{"compound": "SbNbO4", "space_group": "P2_1/c, monoclinic", "method": "PBEsol", "density [g/cc]": 5.724, "average nearest-neighbor distance [angstrom]": 1.936, "unit cell dimension a [angstrom]": 7.557, "b [angstrom]": 5.372, "c [angstrom]": 8.096, "conventional-cell β [°]": 100.3, "experiment": "SbNbO4 (stibiocolumbite, Pna21): density = 5.68 g/cm³"}
{"compound": "β-silicon carbide", "system": "uniaxial [001] strain of -1.5%", "method": "vdW-DF-cx", "lowest zone-centre optic mode frequency (negative when imaginary) [cm⁻¹]": 803.7}
{"compound": "RbSr3AsSe2", "space_group": "P4/mmm, tetragonal", "system": "-3% equibiaxial strain in (001)", "method": "AM05", "density of states within about 0.2 eV of the Fermi energy [states/eV per atom]": 0.231, "strain energy E_s [meV/atom]": 16.09, "avg. in-plane stress (+ = tension) [GPa]": -2.505}
{"compound": "ordered Cd0.5Zn0.5PS3", "space_group": "C2, monoclinic", "method": "HSE06@PBE", "calculated bandgap energy [eV]": 3.03}
{"compound": "ordered InGa0.5Al0.5O3", "space_group": "P-6m2, hexagonal", "system": "at a pressure of 9 GPa", "method": "RPBE", "volume [Å^3/atom]": 11.4}
{"compound": "BaTiO3", "space_group": "Pm-3m", "method": "LDA", "volume [Å^3/atom]": 12.2, "experiment": "volume = 13.61 Å³/atom (diffraction)"}
{"compound": "ordered Ga0.5Al0.5N", "space_group": "P3m1, trigonal", "system": "+1.6% equibiaxial strain in (0001)", "method": "GW (G₀W₀@PBE)", "calculated bandgap energy [eV]": 4.05}
{"compound": "In2Au2O3S3", "space_group": "C2, monoclinic", "system": "+1% equibiaxial strain in (100)", "method": "PBEsol", "volume [Å^3/atom]": 17.7}
{"compound": "FePtNi6", "space_group": "Cmcm, orthorhombic", "method": "r2SCAN", "density of states within about 0.4 eV of the Fermi energy [states/eV per atom]": 0.871, "spin polarization near E_F [%]": -64.57, "largest local magnetic moment (spin contribution) [μ_B]": 3.168}
{"compound": "MoSiC2", "space_group": "P-4m2, tetragonal", "system": "+3% equibiaxial strain in (001)", "method": "LDA", "remark": "doubtful", "strain energy E_s [meV/atom]": 17.38}
{"compound": "CoNi3Si8", "space_group": "Pm-3m, cubic", "system": "+0.5% equibiaxial strain in (001)", "method": "GFN1-xTB (tight binding)", "strain energy E_s [meV/atom]": 0.149, "avg. in-plane stress (+ = tension) [GPa]": 0.327}
{"compound": "PrMn2Ge2C", "space_group": "P4/mmm, tetragonal", "method": "PBE", "density [g/cc]": 7.839, "average nearest-neighbor distance [angstrom]": 2.276, "unit cell dimension a [angstrom]": 3.941, "c [angstrom]": 5.564, "average Pr-site bond length (18 nearest neighbors) [angstrom]": 3.186}
{"compound": "Sn4SSe3", "space_group": "Pm", "system": "on the lattice of Ge4SSe3", "method": "rVV10", "average nearest-neighbor distance [angstrom]": 2.715, "average Sn-site bond length (3 nearest neighbors) [angstrom]": 2.736}
{"compound": "LiBiHf2O6", "space_group": "C2/m, monoclinic", "system": "-1.6% equibiaxial strain in (001)", "method": "PBE", "maximum distance from Hf to its first-shell neighbors [angstrom]": 2.088, "lattice strain Δd/d_0 of the (001) planes [%]": 1.526}
{"compound": "GdMn6Sn6", "space_group": "P6/mmm, hexagonal", "method": "PBE+U", "calculated E_CBM − E_VBM over the mesh k-points only (may exceed the true E_g, taken as 0 if below 0.1 eV) [eV]": 0.00}
{"compound": "Cd2AsCl", "space_group": "P3m1, trigonal", "system": "uniaxial [0001] strain of +2%", "method": "PBEsol", "lowest zone-centre optic mode frequency (negative when imaginary) [cm⁻¹]": 29.70}
{"compound": "CuBe4As3", "space_group": "P-6m2", "method": "PBE+D3(BJ)", "density of states within about 0.2 eV of the Fermi energy [states/eV per atom]": 0.330}
{"compound": "MoVS2Te2", "space_group": "P-6m2, hexagonal", "method": "r2SCAN+rVV10", "net spin moment [μ_B/atom]": 0.17}
{"compound": "Mn3Co3Pt2", "space_group": "P4mm", "system": "+2% biaxial strain in the (001) plane, other dimensions held", "method": "PBE", "remark": "not the ground state", "net spin moment [μ_B/atom]": 2.15}
{"compound": "YV2CoH6", "space_group": "Amm2", "system": "on the lattice of ScV2CoH6", "method": "LDA", "average nearest-neighbor distance [angstrom]": 1.664, "average Y-site bond length (7 nearest neighbors) [angstrom]": 2.109}
{"compound": "RbAu", "space_group": "Pm-3m", "method": "PBE+D3", "remark": "without LO-TO splitting", "top zone-centre optical mode [cm⁻¹]": 76}
{"compound": "Ag3Sb", "space_group": "Pmmn, orthorhombic", "method": "r2SCAN", "density of states within about 0.2 eV of the Fermi energy [states/eV per atom]": 0.190}
{"compound": "chalcopyrite lithium aluminum telluride", "system": "lattice fixed to that of LiGaTe2", "method": "HSE06", "calculated smallest direct gap [eV]": 3.211}
{"compound": "defect chalcopyrite cadmium aluminum selenide", "system": "+0.8% equibiaxial strain in (001)", "method": "PBE0@PBE", "calculated smallest direct gap [eV]": 3.659, "experiment": "unstrained CdAl2Se4 (I-4): band gap = 2.95 eV (single crystal, 295 K, transmittance and reflectance)"}
{"compound": "Li2MnVO5", "space_group": "P4/nmm, tetragonal", "method": "r2SCAN", "net spin moment [μ_B/atom]": 0.44}
{"compound": "Ge3N4 (germanium nitride)", "space_group": "I-43d, cubic", "method": "HSE06@PBE", "calculated bandgap energy [eV]": 3.17}
{"compound": "TiMoS4", "space_group": "P-6m2, hexagonal", "system": "-1.5% equibiaxial strain in (0001)", "method": "PBE+D3(BJ)", "remark": "doubtful", "density of states within about 0.2 eV of the Fermi energy [states/eV per atom]": 0.179}
{"compound": "TiSiGe", "space_group": "F222, orthorhombic", "method": "MACE-MPA-0 (machine-learned potential)", "volume [Å^3/atom]": 15.1}
{"compound": "InCrO3", "space_group": "R3c", "system": "-2% biaxial strain in the (10-10) plane", "method": "PBE", "volume [Å^3/atom]": 11.0}
{"compound": "ordered Cd0.5Hg0.5S0.875Se0.125", "space_group": "Pm, monoclinic", "system": "+1% equibiaxial strain in (001)", "method": "RPBE", "strain energy E_s [meV/atom]": 1.265, "avg. in-plane stress (+ = tension) [GPa]": 0.735}
{"compound": "Al2PSb", "space_group": "R-3m", "method": "SCAN", "total DOS at the Fermi energy [states/eV per atom]": 0.328}
{"compound": "ScTaO4 (scandium tantalate)", "space_group": "Cmmm, orthorhombic", "method": "MACE-MPA-0 (machine-learned potential)", "K_0 [GPa]": 187}